Calculated properties

DFT (LDA) predicts that AgInSe2 in R-3m (+1.5% uniaxial strain along [1-100]) has a volume of 21.3 Å³ per atom. When unstrained AgInSe2 (I-42d) is measured, the volume is 27.00 Å³/atom (diffraction).